Task: estimate the r²SCAN result for the (100) surface of BaIn4 (space group I4/mmm) (4.9 Å film).
Answer: density of states within about 0.2 eV of the Fermi level 0.731 states/eV per atom

In the lab, undoped YTaO4 (P2/c) shows a band gap of 5.1 eV (powder, absorption edge and luminescence excitation).
Task: estimate the GGA-PBE result for a neutral Ta interstitial in M'-YTaO4 (space group P2/c) (24-atom cell).
Answer: calculated widest gap near the Fermi level 2.579 eV and calculated gap between filled and empty levels 0.128 eV

Q: What does GGA-PBE give for Bi at the Se position (Bi_Se) in a sheet of tantalum diselenide (1 out of 24) (remark: doubtful)?
A: The work function is 5.30 eV.

Q: What does r2SCAN+rVV10 give for ScInO3 (space group R-3) (remark: without LO-TO splitting)?
A: The highest zone-center phonon frequency is 638 cm-1.

Q: What does GGA-PBE give for the (11-20) face of MgIn2N2 (space group R-3m) (slab thickness = 5.0 Å)?
A: The work function is 4.18 eV.

Task: estimate the DFT-LDA result for an atomically thin sheet of BiInSe3 (space group R3m) (1 ML).
Answer: calculated smallest direct gap 1.369 eV

Task: estimate the GGA-PBEsol result for a neutral vacant P site (Va_P) in Au2PbP2 (space group Cmcm) (periodic cell with 30 atoms).
Answer: mean outward shift of the defect site's first shell of neighbours -0.007 Å and largest shift of a host atom 1.624 Å

Q: What does GGA-PBE give for the neutral H interstitial (H_i) in Y3Si2I (space group P-3m1) (periodic cell with 24 atoms)?
A: The density of states within about 0.4 eV of the Fermi level is 0.291 states/eV per atom.

Task: estimate the PET-OMat-S (machine-learned potential) result for Pb6S5Se (space group C2/m).
Answer: shear modulus (Hill average) 25.50 GPa, Young's modulus (Hill average) 65.16 GPa, Poisson's ratio (Hill average) 0.278, longitudinal speed of sound in a polycrystal 3.337 km/s, transverse speed of sound in a polycrystal 1.851 km/s and elastic Debye temperature 203.2 K

Task: estimate the GGA-PBE result for a (110) film of ZnSnSb2 (about 9 Å thick) (remark: doubtful: the gap is so narrow that the bands may be crossed or inverted).
Answer: calculated band gap 0.04 eV

Task: estimate the GGA-PBE result for Mg2PtAg (space group P4/mmm).
Answer: density of states within about 0.2 eV of the Fermi level 0.359 states/eV per atom and mean Fermi velocity 7.764 10⁵ m/s

Q: What does GGA-PBEsol give for the (110) face of B2 IrAl (space group Pm-3m) (slab thickness = 6.3 Å)?
A: The surface energy is 2.22 J/m2.

Q: What does PET-MAD-S 1.6 (machine-learned potential) give for In2Ga2As3Sb (space group Pm)?
A: The elastic Debye temperature is 253.7 K.

Q: What does PET-OMat-S+D3(BJ) (machine-learned potential) give for an atomically thin sheet of HfSSe (space group P3m1) (thickness of 5 layers)?
A: The cleavage energy is 0.43 J/m2.

Task: estimate the PBE+D3(BJ) result for an atomically thin sheet of BiSbS3 (space group Cm) (thickness of 2 layers).
Answer: calculated band gap 0.89 eV

Q: What does r²SCAN give for Ga4PN3 (space group P3m1) (remark: doubtful: it includes the strain energy of another functional's geometry)?
A: The energy of mixing from GaN and GaP in the P63mc structure is 212.6 meV/atom.

Task: estimate the GGA-PBEsol result for NaMnFeAs2 (space group Cmme).
Answer: density of states within about 0.4 eV of the Fermi level 0.696 states/eV per atom, spin polarisation near the Fermi level -35.45 % and largest spin moment on one atom 1.791 μB

Task: estimate the r²SCAN result for Au substituting for Ta in Ta (space group Im-3m) (1 in 32).
Answer: density of states within about 0.4 eV of the Fermi level 1.115 states/eV per atom

Q: What does GGA-PBEsol give for ordered Hf0.5Ti0.5N (space group P4/mmm)?
A: The formation energy is -1.94 eV/atom.

Task: estimate the GGA-PBE result for K substituting for Ba in trigonal BaSi2 (space group P-3m1) (1 in 9).
Answer: lattice constant a 4.059 Å, lattice constant c 5.424 Å, mean distance from the doped site to its 6 nearest neighbours 3.334 Å and change in volume per atom 0.267 %

Q: What does GGA-PBE give for Co4AlSiO8 (space group F-43m)?
A: The calculated band gap is 0.00 eV.

As measured, ZrO2 (P42/nmc) has a volume of 11.16 Å³/atom (diffraction).
Q: What does rigid-ion Morse (force field) give for ZrO2 (space group P42/nmc) (remark: doubtful)?
A: The volume is 11.0 Å³/atom.

Task: estimate the GGA-PBE result for the (010) face of ordered TaAs0.5P0.5 (space group Imm2) (slab thickness = 6.8 Å).
Answer: surface energy 2.42 J/m2

Task: estimate the AM05 result for Ta at the W position (Ta_W) in tetragonal tungsten(VI) oxide (space group P4/ncc) (1 out of 8).
Answer: substitution energy -0.64 eV

Q: What does GGA-PBE give for N at the O position (N_O) (site 1 of 2) in magnesium antimonate (space group P42/mnm) (1 out of 24) (remark: doubtful: it includes the strain energy of another functional's geometry)?
A: The substitution energy is 4.19 eV.

Q: What does GGA-PBEsol give for NbTi3Si3Ge (space group Pm)?
A: The density of states within about 0.4 eV of the Fermi level is 0.586 states/eV per atom.

Task: estimate the PET-OMat-S (machine-learned potential) result for a neutral vacant Cd site (Va_Cd) in cubic spinel cadmium indate (28-atom cell, chemical potentials of the pure elements).
Answer: formation energy 5.44 eV

Measurements on Li3Bi (Fm-3m) find a density of 5.03 g/cm³ (X-ray density).
Task: estimate the GGA-PBEsol result for Li3Bi (space group P63/mmc).
Answer: lattice constant a 4.763 Å, lattice constant c 8.463 Å, density 4.590 g/cm³, mean distance to the nearest neighbour 2.749 Å and shortest distance between two atoms 2.748 Å

Q: What does PET-OMat-S (machine-learned potential) give for Zr2AlN MAX phase?
A: The formation energy is -1.13 eV/atom.

Task: estimate the GGA-PBE result for the (100) face of MnCoB2 (space group Pmn21) (slab thickness = 4.5 Å).
Answer: work function 4.98 eV

Q: What does GGA-PBEsol give for the (100) face of PbSn3O8 (space group Cmmm) (slab thickness = 3.4 Å)?
A: The surface energy is 1.52 J/m2.

Task: estimate the HSEsol result for the (010) face of black orthorhombic cesium lead triiodide (slab thickness = 4.9 Å).
Answer: calculated smallest direct gap 3.815 eV